DFT results

revPBE gives a nanosheet of CoCl₂ (No. 164) (N = 3 layers) a valence band maximum below the vacuum level of 5.8 eV.
DFT-PBEsol predicts that the (010) surface of AlGa2B3N6 (Cm) (12.9 Å film) (remark: doubtful: the cells may differ in a second way, such as a distortion that only some of them made, so their differences needn't come from the stated change) has an E_vac − E_CBM of 3.1 eV.
DFT-PBE predicts that TiNbO4 (Cmmm) has a net magnetization of 0.1 Bohr magnetons per atom.
DFT-PBEsol predicts that Z-phase NbCrN has a near-Fermi-level density of states (DOS, window half-width ≈ 0.2 eV) of 0.378 states/eV per atom.
DFT-PBEsol predicts that the neutral V_{H} defect in CsKMnH₆ (No. 216) (36 atoms per supercell) has an average outward movement of the atoms coordinating the defect site of 0.197 Å and a greatest distance moved by any host atom of 0.274 Å.
DFT-PBEsol gives MgMn2O4 (Fddd) a maximum local spin moment of 3.483 μ_B.
PBE+D3(BJ) gives Cd substituting for In (next to 3 As and 1 P) in In3P2As (P3m1) (1 in 12) (remark: doubtful: it includes the strain energy of another functional's geometry) a substitution energy of 0.8 eV.
DFT (r2SCAN) predicts that the (11-20) surface of MgZn3O4 (R-3m) (6.1 Å film) has a calculated lowest direct band-gap energy E_dir of 0.929 eV. Experiment gives MgZn3O4 (alloy, P63mc) a band gap of 3.83 eV (film, optical absorption).